DFT results

Calculations on rhombohedral Ni3Si4 (space group No. 166) with r2SCAN meta-GGA yield a formation energy of -0.37 eV/atom. Calculations on tetragonal In2Ba4Te2S5 (space group No. 127) with r²SCAN+rVV10 yield a formation energy of -1.80 eV/atom. Calculations on orthorhombic Ba3ScCO3F7 (space group No. 63) with HSE06 hybrid DFT yield a formation energy of -3.54 eV/atom. With HSE06 hybrid DFT, we obtain for tetragonal ZnErAsO (space group No. 129) a formation energy of -1.97 eV/atom. With r2SCAN meta-GGA, we obtain for triclinic Sn3La2 (space group No. 2) a formation energy of -0.84 eV/atom. With vdW-DF-cx, we obtain for monoclinic Tl3LiO2 (space group No. 12) a formation energy of -0.90 eV/atom. With DFT (PBEsol), we obtain for tetragonal U5O4S5 (space group No. 139) a formation energy of -2.20 eV/atom. With r2SCAN meta-GGA, we obtain for monoclinic Al3PdCa2 (space group No. 8) a formation energy of -0.53 eV/atom. Calculations on monoclinic Au2MgF8 (space group No. 14) with r²SCAN+rVV10 yield a formation energy of -1.93 eV/atom. Calculations on AgCd2InSe4 (space group I-42m) with r2SCAN meta-GGA yield a formation energy of -0.65 eV/atom. With r2SCAN meta-GGA, we obtain for rhombohedral Sn2MnZnO6 (space group No. 146) a formation energy of -1.79 eV/atom. With HSE06 hybrid DFT, we obtain for tetragonal CeGeO4 (space group No. 141) a formation energy of -2.57 eV/atom. Calculations on rhombohedral Bi10Te3 (space group No. 166) with r²SCAN+rVV10 yield a formation energy of -0.10 eV/atom. Calculations on Tl2PbS2 (space group P-3m1) with r²SCAN+rVV10 yield a formation energy of -0.52 eV/atom. With r²SCAN+rVV10, we obtain for Bi2MgO4 (space group C2/m) a formation energy of -1.77 eV/atom. Experiment gives GdPd3 (Pm-3m) a formation enthalpy of -319 kJ/mol (powder, direct synthesis calorimetry). With r2SCAN meta-GGA, we obtain for GdPd3 (space group Pm-3m) a formation energy of -0.85 eV/atom. Calculations on Ag2GaAlO4 (space group P-3m1) with r²SCAN+rVV10 yield a formation energy of -1.84 eV/atom. Calculations on trigonal ZnMgTeSe (space group No. 156) with r²SCAN+rVV10 yield a formation energy of -0.96 eV/atom. With r2SCAN meta-GGA, we obtain for Ca2PI (space group R-3m) a formation energy of -1.64 eV/atom. With r2SCAN meta-GGA, we obtain for rhombohedral Bi3PbMg5Li3 (space group No. 160) a formation energy of -0.44 eV/atom. Calculations on orthorhombic BiLiSiO4 (space group No. 33) with r2SCAN meta-GGA yield a formation energy of -2.29 eV/atom. Calculations on MoPt2-type Ni2V with r2SCAN meta-GGA yield a formation energy of -0.23 eV/atom. With r²SCAN+rVV10, we obtain for BiCd2AlO6 (space group P21/c) a formation energy of -1.71 eV/atom. Calculations on rhombohedral Sn2Pd5Mn3 (space group No. 166) with r²SCAN+rVV10 yield a formation energy of -0.53 eV/atom.